Calculated properties

compound; space group; theory; average volume per atom [Å3/atom]; experiment
hexagonal YPO4 (yttrium orthophosphate); P6422; DFT (r2SCAN); 14.2; YPO4 (I41/amd): volume 11.94 Å³/atom (diffraction)
orthorhombic SrGa2S4 (strontium gallium sulfide); Cccm; r2SCAN+rVV10; 23.4; -
monoclinic ZnSbO2Cl; P21/m; r2SCAN+rVV10; 16.1; -
trigonal Fe5Sn; P-3m1; DFT-PBEsol; 12.4; -
CaC2-type barium dioxide; -; r2SCANh; 16.5; volume 16.33 Å³/atom (diffraction)
Ag2CdSiSe2S2; C2; r2SCAN+rVV10; 23.4; -
MnP-type PtGe; Pnma; rev-vdW-DF2; 16.6; volume 16.14 Å³/atom (diffraction)
Li3CuO3; P42/mnm; r2SCAN+U; 9.6; -
tetragonal ZrPd2; I4/mmm; DFT (r2SCAN); 17.2; -
Ra2PrInTe5; Cmc21; r2SCAN+rVV10; 38.8; -
tetragonal RuRh2; I4/mmm; r2SCAN+rVV10; 13.5; -
orthorhombic CaSc4O6; Cmcm; DFT (r2SCAN); 11.6; -
cubic Ba5Rh6O18; Im-3; DFT (r2SCAN); 14.3; -
Cu4TiTe4; I-42m; DFT (r2SCAN); 23.8; -
hexagonal AlSe (aluminium monoselenide); P63/mmc; rev-vdW-DF2; 25.0; -
cubic CuPt2S4; Fd-3m; DFT (r2SCAN); 17.7; -